Calculated properties

Calculations on an ultrathin sheet of WReS2Te2 with LDA yield an electronic density of states near the Fermi level (within about 0.2 eV) of 0.494 states/eV per atom.
Calculations on HfNi4Sn [F-43m, no. 216] (+2% (001) biaxial strain) with LAK yield an electronic density of states near the Fermi level (within about 0.2 eV) of 0.779 states/eV per atom.
Calculations on Sn2Ge2SeTe3 [Pm, no. 6] (-0.5% (001) biaxial strain) with LDA yield a calculated minimum direct band gap of 0.440 eV.
With PET-OMAD-S (machine-learned potential), we obtain for anticotunnite Na2S a ΔHf of -1.04 eV/atom. In the lab, Na2S (Fm-3m) shows a formation enthalpy of -1.289 eV/atom (298 K).
Calculations on Ni6GaBi [Pmm2, no. 25] with PET-OMat-S (machine-learned potential) yield a G_VRH of 41.49 GPa and an isotropic Young's modulus in the Voigt–Reuss–Hill (VRH) scheme of 114.4 GPa.
Calculations on Ag3Cu3Sn2 [Pm, no. 6] (+1.5% (001) biaxial strain) with PET-OMAD-S (machine-learned potential) yield an average volume per atom of 16.2 A^3/atom.
With PBE+U, we obtain for Mn2NiVO6 [P2_1/m, no. 11] a net spin moment of 0.70 μB per atom.
Calculations on cubic LaAlO3 ([110] axis strained uniaxially by -1.5%) with PBE yield a calculated VBM–CBM gap of 3.34 eV. Experimentally, unstrained LaAlO3 (R-3c) has a band gap of 5.6 eV (single crystal, optical measurement).
Calculations on an ultrathin sheet of MgSn2O3 (uniaxially strained by +4% along a shortest lattice vector) with LDA yield an electron affinity of 2.77 eV.
With PBE, we obtain for Hf6Co15Ni8 [Fm-3m] a highest spin magnetic moment among all atomic sites of 1.860 μ_B.
With r2SCAN+D3(BJ), we obtain for GeSSe [P3m1] an elastic modulus C33 of 32.35 GPa and an elastic modulus C44 of 9.63 GPa.
With MACE-MPA-0 (machine-learned potential), we obtain for rutile TiO2 (+0.75% (001) biaxial strain) a lowest q = 0 optical phonon frequency ν_opt (minus sign if imaginary) of -118.9 cm-1.
Calculations on SnGe9 [Imm2] with SCAN yield a ΔHf of 0.02 eV/atom.
With LDA, we obtain for baddeleyite (ZrO2) an average volume per atom of 11.4 A^3/atom. Experimentally, it has a volume of 11.88 Å³/atom (diffraction).
Calculations on InBAsSb [R3m, no. 160] with r2SCAN yield a mean magnitude of the group velocity on the Fermi surface of 10.05 10⁵ m/s.
Calculations on GaAl2Sb3 [P3m1, no. 156] (+0.8% (10-10) biaxial strain) with WC yield a calculated minimum direct band gap of 0.367 eV.
With revTPSS, we obtain for MgCd2SnO4 [P3m1, no. 156] (remark: doubtful: it includes the strain energy of another functional's geometry) a ΔHf of -1.30 eV/atom.
With PBEsol, we obtain for MnP-type NiSi [Pnma, no. 62] (+0.8% (001) biaxial strain) a unit cell dimension a of 5.122 Å, a b of 3.403 Å, a c-axis lattice parameter of 5.459 Å, a theoretical density of 6.058 g cm⁻³, an average nearest-neighbor distance of 2.270 Å and a shortest Si–X distance (X in the first shell) of 2.270 Å. As measured, NiSi (Pnma) has a = 5.173, b = 3.338, c = 5.605 Å (diffraction, on the paper's own axes). As measured, unstrained NiSi (orthorhombic, Pnma) has a density of 5.97 g/cm³ (calculated from X-ray lattice constants).
Calculations on ordered Cd0.25Zn0.75S [P3m1, no. 156] with PW91 yield an effective mass of electrons of 0.16 m₀.
With HSE06@PBE, we obtain for Tl4ClBr3 [Cmmm] a calculated minimum direct band gap of 2.640 eV.
With PBEsol, we obtain for LaYNb2O8 [C2, no. 5] (+1.5% (010) biaxial strain) an energy difference ΔE with respect to the unstrained lattice of 4.807 meV per atom and an average in-plane stress (tensile positive) of 4.155 GPa.
Calculations on Al4P2AsSb [Pmm2, no. 25] with GFN1-xTB (tight binding) yield a G_VRH of 28.93 GPa and an isotropic Young's modulus in the Voigt–Reuss–Hill (VRH) scheme of 76.26 GPa.
With PBEsol, we obtain for ordered HgS0.5Se0.5 [Cm, no. 8] a ΔE vs. Cm order of 1.702 meV per atom.
With r2SCAN+D4, we obtain for GaP (-2% (001) biaxial strain) an average volume per atom of 19.6 A^3/atom. In the lab, unstrained GaP (F-43m) shows a volume of 20.24 Å³/atom (diffraction).